Calculated properties

alpha-Ga2O3 (R-3c), (10-10) biaxial strain, ε = +2% by PET-OMAD-S (machine-learned potential) => volume 10.0 A^3/atom [measured: unstrained Ga2O3 (C2/m): volume 10.44 Å³/atom (273 K, diffraction)]